Simulation summary

With rev-vdW-DF2, we obtain for AsBGaN in #156 (at 0.5 GPa) a calculated band gap of 0.00 eV. With GW (G0W0 from PBE), we obtain for cubic barium zirconate (+1.6% uniaxial strain along [111], other dimensions held) a calculated band gap of 4.56 eV. In the lab, unstrained BaZrO3 (perovskite, Pm-3m) shows a band gap of 5.0 eV (powder, optical spectroscopy). With DFT (LDA), we obtain for a nanosheet of S2SeSn2Te (remark: doubtful: the cells may differ in a second way, such as a distortion that only some of them made, so their differences needn't come from the stated change) a calculated band gap of 0.00 eV. With revPBE, we obtain for NiFe in Pm-3m (at 2.5 GPa) a calculated band gap of 0.00 eV. Calculations on AsO6Pb2Ta in #38 (on the lattice of Pb2SbTaO6) with HSE06@PBE yield a calculated band gap of 1.94 eV. Calculations on calcite-type InBO3 in R-3c (-1.5% biaxial strain in the (10-10) plane) with HSE06@PBE yield a calculated band gap of 4.75 eV. Experimentally, unstrained InBO3 (R-3c) has a band gap of 5.4 eV (powder). Calculations on Cr3N4W in #187 (-1.6% biaxial strain in the (11-20) plane) with DFT-PBEsol (remark: doubtful) yield a calculated band gap of 0.00 eV. With DFT-PBEsol, we obtain for C2N3Ti5 in #166 (-3% biaxial strain in the (0001) plane) a calculated band gap of 0.00 eV. Calculations on Al2GaInN4 in #111 with PBE0@PBE yield a calculated band gap of 3.76 eV. With hybrid DFT (HSE06), we obtain for InN8Sc7 in #10 a calculated band gap of 1.43 eV. Calculations on GeO8SiSn2 in #47 (+1% biaxial strain in the (001) plane) with DFT-PBEsol yield a calculated band gap of 0.88 eV. With DFT (r2SCAN), we obtain for BeSTeZn in #8 (+1.6% biaxial strain in the (001) plane, other dimensions held) a calculated band gap of 2.20 eV. Calculations on AsBrZn2 in #160 (+1.5% uniaxial strain along [11-20]) with DFT (r2SCAN) yield a calculated band gap of 0.00 eV. Calculations on HfO6Sc2Sr in #155 with DFT-PBEsol yield a calculated band gap of 2.89 eV. With HSE06@PBE, we obtain for CdTe2Zn in #115 a calculated band gap of 1.69 eV. With DFT-PBEsol, we obtain for CaCuMgO3 in #44 (at 8 GPa) a calculated band gap of 0.00 eV. With hybrid DFT (HSE06), we obtain for MgZn3Se4 in P3m1 a calculated band gap of 2.65 eV. Calculations on Ge2PdPt3Si2 in #6 (-0.75% biaxial strain in the (010) plane) with r²SCAN+rVV10 yield a calculated band gap of 0.00 eV. With GW (G0W0 from PBE), we obtain for InGa3Se3S in P3m1 (at 4 GPa) a calculated band gap of 1.29 eV. Calculations on GaInSSe in #187 with HSE06@PBE yield a calculated band gap of 1.29 eV. With DFT (r2SCAN), we obtain for Ge3CO8 in Cmmm (on the lattice of Si3CO8) a calculated band gap of 2.68 eV. Calculations on Na5Cl4Br in I4/mmm (on the lattice of Ag5Cl4Br) with PBEsol0 yield a calculated band gap of 7.01 eV. Calculations on lead telluride in #194 with HSEsol yield a calculated band gap of 1.48 eV. Measurements on PbTe (Fm-3m) find a band gap of 0.3 eV (approximate). Calculations on O6RuV3 in #160 with PBEsol+U yield a calculated band gap of 0.00 eV.